The (100) surface of V2Co2Au (space group P4/mbm) (10.2 Å film) was studied in GGA-PBEsol, where its average nearest-neighbor distance ⟨dNN⟩ equals 2.411 Å, its film thickness (nucleus to nucleus) equals 8.684 Å and its min. internuclear distance equals 2.296 Å.
The Au_Ga⁰ defect (4-fold site) in Ga₂ZnAuCa (space group Imm2) (25 atoms/cell) was studied in r2SCAN+SOC, where its density of electronic states g(E) within roughly 0.4 eV on either side of the Fermi level equals 0.376 states/eV per atom.
Within HISS+SOC, a (100)-oriented CsHO surface (space group Pnma) (film thickness 11.0 Å) is found to have a calculated Eg (direct) of 4.610 eV.
a (110)-oriented polar orthorhombic ZrO₂ surface (film thickness 7.3 Å) was studied in HSE, where its VBM depth below vacuum equals 6.72 eV.
The (010) surface of In5P2As2Sb (space group Cm) (8.6 Å film) was studied in HSE, where its calculated Eg (direct) equals 1.609 eV.
Within r2SCAN+D4, the (10-10) surface of CaAg2In (space group P63/mmc) (8.2 Å film) is found to have a vacuum work function of 3.37 eV.
The Si_Al defect (site 3 of 3) in Al₆GaN₇ (space group Imm2) (dopant: Si, 8.33%) was studied in DD-RSH-CAM (remark: doubtful), where its net spin magnetic moment per cell equals 0.037 μB and its maximum spin magnetic moment on a single atom equals 0.002 μB.
Experimentally, undoped MoMgO4 (C2/m) has a band gap of 4.97 eV (single crystal, optical absorption edge). The In_Mo defect in wolframite-type MoMgO₄ (substitution level 1/4) was studied in MN15, where its calculated maximum bandgap in the neighbourhood of the Fermi energy equals 4.269 eV, its calculated energy gap between occupied and unoccupied states equals 4.269 eV, its net spin magnetic moment per cell equals 3 μB and its maximum spin magnetic moment on a single atom equals 0.728 μB.